EuPd2 (Fd-3m) | DFT-PBEsol | highest spin moment of any atom 6.550 μ_B; vs experimental value: ordered moment 7 μB (single crystal, for Eu, magnetization)
Mn2NiAuSb2 (R3m), (11-20) surface, 6.4 Å film | DFT-PBEsol (remark: doubtful: differences from other cells or methods may come from unequal k-meshes, smearings or other settings) | highest spin moment of any atom 3.808 μ_B
LiCrSSe (R3m) | vdW-DF-cx | highest spin moment of any atom 2.924 μ_B
FeTa2O6 (P42/mnm), (100) surface plane, film thickness 7.2 Å | DFT-r2SCAN | highest spin moment of any atom 3.662 μ_B
Sr2LaFeO6 (R-3) | DFT (LDA) | highest spin moment of any atom 2.404 μ_B
NaCrO2 (C2/m) | SCAN | highest spin moment of any atom 2.811 μ_B
Co4Ni3PtB4 (Amm2) | DFT-PBEsol | highest spin moment of any atom 0.904 μ_B | formation energy referenced to the Fmmm phases of CoNiB and CoPtB -13.76 meV per atom
HgMnO3 (Pm-3m) | DFT-HSE06 | highest spin moment of any atom 2.577 μ_B
Hf3VO8 (C222) | DFT-r2SCAN | highest spin moment of any atom 1.039 μ_B
CuNi2I6 (C2/m), isolated sheet, N = 2 layers | HSEsol (remark: not the ground state) | highest spin moment of any atom 1.461 μ_B
MnTe2 (Pa-3) | HSEsol | highest spin moment of any atom 4.181 μ_B; vs experimental value: ordered moment 5 μB (cubic, for Mn, 4.2 K)
Ba2NiWO6 (Fm-3m) | DFT (LDA) | highest spin moment of any atom 1.576 μ_B; vs experimental value: ordered moment 2.3 μB (perovskite, for Ni, neutron diffraction)
beta-CsCrCl3 | DFT-HSE06 (remark: not the ground state) | highest spin moment of any atom 3.427 μ_B; vs experimental value: CsCrCl3 (phase not stated): ordered moment 3.2 μB (for Cr, neutron diffraction)
MnCoNi2 (Pmmm), (110) surface, 4.1 Å film | DFT-PBE | highest spin moment of any atom 3.632 μ_B
CuSiO3 (Pmma), isolated sheet, 1 layer thick | PBE+D3(BJ) (remark: not the ground state) | highest spin moment of any atom 0.627 μ_B
Cs2MnHgF6 (Fm-3m) | PBEsol+U | highest spin moment of any atom 3.201 μ_B
MgCdCr4Se8 (F-43m) | B3LYP | highest spin moment of any atom 3.066 μ_B
calcite-type GaBO3 (R-3c), Ge dopant on a B site (Ge_B), 1 out of 8 | DFT-r2SCAN (remark: doubtful) | highest spin moment of any atom 0.131 μ_B
Mg2HfSiAs4 (I-4), Al dopant on a Si site (Al_Si), 1 out of 4 | mBJ | highest spin moment of any atom 0.081 μ_B
BaFe2Se3 (Pnma), (001) surface plane, film thickness 8.9 Å | DFT-r2SCAN (remark: not the ground state) | highest spin moment of any atom 3.184 μ_B
Ru3HgC (R-3m) | MS2 | highest spin moment of any atom 0.603 μ_B
ordered Sc0.8Al0.2N (C2/m), neutral Sc vacancy (V_Sc) (site 1 of 2), 30-atom simulation cell | DFT-PBEsol | highest spin moment of any atom 0.129 μ_B
NiO (R-3m) | DFT-PBE | highest spin moment of any atom 1.324 μ_B; vs experimental value: ordered moment 2 μB (rhombohedral, for Ni, neutron diffraction)
ordered Mg0.5Cd0.5Ga2O4 (F-43m), neutral Ga vacancy (V_Ga), 28-atom simulation cell | PBE+D3(BJ) | highest spin moment of any atom 0.519 μ_B
Cs5RbCl6 (P-3m1), S substituting for Cl (site 3 of 3), 1 in 18 | DFT-PBEsol (remark: doubtful) | highest spin moment of any atom 0.812 μ_B
CrNbO4 (I41md), (110) surface plane, film thickness 7.0 Å | DFT-PBE | highest spin moment of any atom 2.280 μ_B
rhombohedral CrCl3, isolated sheet, 1 layer thick | optB88-vdW | highest spin moment of any atom 2.938 μ_B
CrSnO4 (Cmmm), (100) surface plane, film thickness 6.5 Å | DFT-PBEsol | highest spin moment of any atom 2.038 μ_B
CoAl2O4 spinel | DFT-PBE | highest spin moment of any atom 2.561 μ_B; vs experimental value: ordered moment 1.9 μB (spinel, for Co, 3 K, neutron powder diffraction)
β-TiCl3 (P63/mcm) | PBE+D3(BJ) | highest spin moment of any atom 0.057 μ_B
ordered In0.8Ga0.2P (Cm), neutral In vacancy (V_In) (site 4 of 4), 30-atom simulation cell | DFT-PBE | highest spin moment of any atom 0.120 μ_B
CrOCl (Pmmn), isolated sheet, 1 layer thick | LDA+U | highest spin moment of any atom 2.913 μ_B